Task: estimate the optB88-vdW result for TaCu (C2/m, No. 12) (+2% biaxial strain in the (010) plane).
Answer: DOS within ~0.2 eV of EF 0.688 states/eV per atom, strain energy 6.843 meV per atom and ⟨σ∥⟩ (tension positive) 3.584 GPa

Task: estimate the PBEsol result for γ-CuTi-type TiAg (-0.8% biaxial strain in the (110) plane).
Answer: DOS within ~0.2 eV of EF 0.437 states/eV per atom, ⟨vF⟩ 3.980 10⁵ m/s, strain energy 0.989 meV per atom and ⟨σ∥⟩ (tension positive) -1.060 GPa

Task: estimate the PBE result for FeCo6Pt (P4/mmm) (+1.5% biaxial strain in the (110) plane).
Answer: DOS within ~0.2 eV of EF 1.150 states/eV per atom, spin polarization ratio near the Fermi energy -69.64 % and largest local magnetic moment (spin contribution) 2.594 μB

Task: estimate the PBE+D3(BJ) result for BiVSe₄ (P-6m2, No. 187).
Answer: DOS within ~0.2 eV of EF 0.524 states/eV per atom, spin polarization ratio near the Fermi energy -7.28 % and largest local magnetic moment (spin contribution) 0.996 μB

Q: What does LDA (VWN) give for C15 NbCr2 (Fd-3m) (+2% biaxial strain in the (111) plane, other dimensions held)?
A: The DOS within ~0.2 eV of EF is 1.157 states/eV per atom.

Q: What does LDA give for ZnSnN2 (P3m1) (on the lattice of MnSnN2)?
A: The DOS within ~0.2 eV of EF is 0.142 states/eV per atom.

Q: What does LDA give for Hf3TiN4 (I4/mmm) (+2.4% biaxial strain in the (001) plane)?
A: The DOS within ~0.2 eV of EF is 0.373 states/eV per atom.

Q: What does TPSS give for PdCuSn8 (C222)?
A: The DOS within ~0.2 eV of EF is 0.396 states/eV per atom.

Task: estimate the PBEsol result for a sheet of Ta₂GeO₂.
Answer: DOS within ~0.2 eV of EF 0.581 states/eV per atom

Q: What does LDA give for GaAl₂N₂As (P3m1, No. 156)?
A: The DOS within ~0.2 eV of EF is 0.179 states/eV per atom.

Q: What does r²SCAN give for CaMnBi₂ (P4/nmm, No. 129) (+3% shear strain between [110] and [001]) (remark: not the ground state)?
A: The DOS within ~0.2 eV of EF is 0.531 states/eV per atom, the spin polarization ratio near the Fermi energy is -25.28 % and the largest local magnetic moment (spin contribution) is 4.136 μB.
Experiment gives unstrained CaMnBi2 (P4/nmm) an ordered moment of 3.68 μB (single crystal, for Mn, 50 K, single-crystal neutron diffraction).

Task: estimate the LDA result for AgPd₂Au (Cmmm, No. 65).
Answer: DOS within ~0.2 eV of EF 0.542 states/eV per atom and ⟨vF⟩ 6.150 10⁵ m/s